DFT results

Crystal; Symmetry; Case; Method; Remark; Result; measured
V2CrW3Pt6; C2/m; -; HISS; not the ground state; net magnetic moment 0.45 μB/atom; -
Nb3Ru6MnFe2; Immm, no. 71; -; r2SCAN meta-GGA; -; formation energy -0.26 eV/atom; -
SrIn2SnO6; R-3, no. 148; -; DFT (PBEsol); -; "mean electronic relative permittivity 3.747; long-wavelength refractive index (mean over directions) 1.936; birefringence (extraordinary less ordinary index) -0.250"; -
NaKTe; P-62m, no. 189; -; N12; -; theoretical smallest direct gap 0.963 eV; -
Mg2Zn3SSe4; R3m, no. 160; -; DFT (PBEsol); without LO-TO splitting; highest zone-center phonon frequency 347 cm-1; -
Zn2HgSeTe2; Cm, no. 8; -; DFT (PBEsol); -; volume 27.9 Å³/atom; -
InGa5P3Bi3; P3m1; -; r2SCAN meta-GGA; without LO-TO splitting; highest zone-center phonon frequency 336 cm-1; -
LiIn2BiI6; R3, no. 146; -; HISS; -; theoretical band gap 2.39 eV; -
Ag3Zn; P63/mmc; -; r2SCAN+SOC; -; volume 16.4 Å³/atom; -
PdInSn; P42/mmc, no. 131; -; r2SCAN meta-GGA; -; "resistivity from phonons at 300 K (in the basal plane) 10.16 μΩ cm; resistivity from phonons at 300 K (along c) 11.10 μΩ cm; electron-phonon coupling constant λ 0.377; electrons' mean free path at 300 K 13.49 nm"; -
Au2InAlS2Se2; P1, no. 1; -; MACE-MPA-0 (machine-learned potential); -; bulk modulus 21 GPa; -
Mg4InGaSb2N8; Pm; -; DFT-LDA; doubtful: it includes the strain energy of another functional's geometry; formation energy -0.54 eV/atom; -
La4Hg3Ga; R-3m, no. 166; -; HSE06 hybrid DFT; -; density of states within about 0.2 eV of the Fermi level 1.092 states/eV per atom; -
CsRbSbF5; Amm2, no. 38; -; PET-MAD-S 1.6 (machine-learned potential); -; volume 20.1 Å³/atom; -
CaRh2Zn2B; P4/mmm, no. 123; -; DFT (PBEsol); -; "elastic constant C33 189.7 GPa; elastic constant C44 44.96 GPa; Drude plasma energy (mean over directions) 4.115 eV; Drude plasma energy (in the basal plane) 4.038 eV; Drude plasma energy (along c) 4.265 eV; resistivity times mean free path, ρλ (mean over directions) 15.59 10⁻¹⁶ Ω m²"; -
Mg3Sr; Fm-3m, no. 225; -; DFT (PBEsol); without LO-TO splitting; highest zone-center phonon frequency 203 cm-1; -
AuSi2P3; Imm2, no. 44; -; DFT (PBEsol); -; bulk modulus 103 GPa; -
Sc4InN5; Immm, no. 71; -; PBE0; -; theoretical band gap 2.35 eV; -
Ta2Ru2RhCo3; C2/m; -; DFT (PBEsol); -; theoretical band gap 0.00 eV; -
LuScGa4S8; C2/m; -; r2SCAN meta-GGA; -; volume 20.6 Å³/atom; -
WMnRuAl; F-43m, no. 216; -; DFT-LDA; -; formation energy -0.30 eV/atom; -
AgScZr2; P4mm, no. 99; -; r2SCAN meta-GGA; -; "resistivity times mean free path, ρλ (in the basal plane) 11.78 10⁻¹⁶ Ω m²; resistivity times mean free path, ρλ (along c) 14.02 10⁻¹⁶ Ω m²"; -
2H delafossite CuAlO2; -; -3% uniaxial strain along [1-100]; PET-OMAD-S (machine-learned potential); -; volume 9.7 Å³/atom; unstrained CuAlO2 (P63/mmc): volume = 9.99 Å³/atom (diffraction)
WNiSi2; Cm; -; MVS; -; "density of states within about 0.2 eV of the Fermi level 0.396 states/eV per atom; mean Fermi velocity 4.155 10⁵ m/s"; -
Ni2CuGa; P4/mmm, no. 123; -; OFR2; doubtful; mean Fermi velocity 3.790 10⁵ m/s; -
BiSbNb2O8; I-4, no. 82; -; SevenNet-0 (machine-learned potential); doubtful: the cell and its end members may not have kept one structure; energy of mixing from BiNbO4 and SbNbO4 in the I41/a structure 0.060 meV/atom; -
Na2PdH6; Fm-3m; +3% uniaxial strain along [001], other dimensions held; r2SCAN meta-GGA; -; "lowest optical phonon at the zone centre (negative if imaginary) 130.4 cm⁻¹; mean electronic relative permittivity 3.240; long-wavelength refractive index (mean over directions) 1.800; birefringence (extraordinary less ordinary index) -0.001"; -
SrPb2Br5Cl; Cm, no. 8; on the lattice of CaPb2Br5Cl; r2SCAN meta-GGA; without LO-TO splitting; highest zone-center phonon frequency 205 cm-1; -
NaAg3ZrSe4; P-43m, no. 215; -; HSE06 hybrid DFT; -; theoretical smallest direct gap 2.664 eV; -
RbNaMg2As2; P4mm, no. 99; -; MN15; -; theoretical band gap 2.58 eV; -
Pt3STe3Se2; R3, no. 146; -; rVV10; -; "elastic constant C33 53.66 GPa; elastic constant C44 27.53 GPa; highest zone-centre vibration of the computed cell 232.7 cm⁻¹; Poisson's ratio (Hill average) 0.277"; -
MgSbSe2I; C2/m, no. 12; -0.8% uniaxial strain along [100]; PBEsol+D3(BJ); -; theoretical band gap 1.20 eV; -